We ran r2SCAN on Y2O2BrCl (space group R3m) and found that its formation enthalpy is -3.3 eV atom⁻¹.
When LaYbBiTe (space group F-43m) is calculated with r2SCAN+rVV10, the formation enthalpy is -1.5 eV atom⁻¹.
We ran r2SCAN+rVV10 on SrCu<sub>2</sub>O<sub>2</sub> (space group I4<sub>1</sub>/amd) (no spin) and found that its theoretical minimum direct energy gap is 2.03 eV. Experimentally, SrCu2O2 (I41/amd) has a band gap of 3.2 eV (p-type).
When sodalite-type Mg<sub>4</sub>P<sub>6</sub>N<sub>12</sub>S is calculated with r2SCAN, the ρ is 2.82 g/cm³, the energy above the convex hull of competing phases is -98 meV atom⁻¹ and the cohesive energy (E<sub>coh</sub>) is 4.83 eV atom⁻¹.
When Cs<sub>2</sub>TlYF<sub>6</sub> (space group Fm-3m) is calculated with HSE06, the theoretical VBM–CBM gap is 6.0 eV.
We ran our DFT code (r2SCAN, Freysoldt) on fourfold vacancy beside La in polar HfO2 at Δμ(O) = −2 eV and found that its first-electron lattice relaxation energy E<sub>rel</sub> is 1.09 eV, its optical ionization energy of the first trapped electron is 2.97 eV, its correlation energy (U) is 0.472 eV and its BE is 1.36 eV.
When La6ThO10(O2) (space group C2/m) is calculated with r2SCAN, the magnetic moment is 0.0 μB per atom.
When MoNiP (space group P-62m) is calculated with r2SCAN, the atomic volume is 12 Å3/atom. Measurements on it find a volume of 12.24 Å³/atom (diffraction).
When the (110) surface of NdCu3Al2 (space group Cmmm) is calculated with learned potential, on a structure that it relaxed and DFT didn't, the hydrogen adatom adsorption energy E<sub>ad</sub> predicted by an ML potential on its own relaxed structure is -0.67 eV, the energy of adsorption of CH<sub>3</sub> from a machine-learning force field (MLFF) at the MLFF-relaxed geometry is 0.13 eV and the MLP-predicted E<sub>ad</sub> of H minus that of CH<sub>3</sub> on the MLP-relaxed structure is -0.81 eV.
When 4H-SiC, doped with 10^20 cm⁻³ Al, grown at 2200 °C with anion share 1 is calculated with HSE06 defect energies in mass action, the log10 p (cm^-3) is 18.92, the compensating charge density (log10 of the value in cm⁻³) is 16.71 and the solute supersaturation Δμ is -0.280 eV.
We ran PBE on SrCu<sub>4</sub>As<sub>2</sub> (space group R-3m) and found that its formation enthalpy is -0.3 eV atom⁻¹.
We ran our DFT code (PBE) on the (111) surface of platinum strained by −2% and held at 170 °C under a pressure of 1000 Pa (remark: counted from water less hydrogen) and found that its ΔE_O is 1.36 eV.
We ran r2SCAN+rVV10 on PoOCl2 (space group P2_1/m) and found that its ρ is 4.97 g/cm³, its energy above the convex hull of competing phases is -40 meV atom⁻¹ and its cohesive energy (E<sub>coh</sub>) is 3.03 eV atom⁻¹.
When Na-doped SnS (10^18.46 cm⁻³) grown at 250 °C with an anion share of 1 is calculated with our DFT code (r2SCAN), the log10 p (cm^-3) is 19.24 and the solute supersaturation Δμ is -0.263 eV.
When AcIr (space group Pm-3m) is calculated with PBE, the formation enthalpy is -0.4 eV atom⁻¹.
We ran vdW-DF-cx on Ga2TeSe (space group P-3m1) and found that its formation enthalpy is -0.4 eV atom⁻¹.
We ran VASP (PBEsol) on GaAs containing 1×10¹⁷ Zn atoms/cm³ and strained by +0.165% (remark: the next with an even envelope) and found that its next-level splitting is 5.42 meV.
When CaPtBe (space group P2<sub>1</sub>/c) is calculated with r2SCAN+rVV10, the magnetic moment is 0.0 μB per atom.
We ran r2SCAN on CaCeBi<sub>2</sub>O<sub>6</sub> (space group C2/m) and found that its theoretical minimum direct energy gap is 1.66 eV.
When rock-salt thorium(IV) carbide(1 0 0) is calculated with r2SCAN+rVV10, the E<sub>vac</sub> − E<sub>F</sub> is 2.9 eV.
When ScAl<sub>3</sub>O<sub>6</sub> (space group R3) is calculated with r2SCAN, the theoretical minimum direct energy gap is 5.87 eV.
When rock-salt CoO (space group Fm-3m) is calculated with r2SCAN+U, the magnetic moment is 0.0 μB per atom.
We ran r2SCAN on YPd<sub>2</sub>Ga (space group Pnma) and found that its ρ is 8.46 g/cm³, its energy above the convex hull of competing phases is -16 meV atom⁻¹, its cohesive energy (E<sub>coh</sub>) is 4.71 eV atom⁻¹ and its total DOS at the Fermi energy is 0.57 per eV per atom.
When Tl<sub>2</sub>Cu<sub>2</sub>SiS<sub>4</sub> (space group Ibam) is calculated with HSE06, the theoretical VBM–CBM gap is 1.8 eV.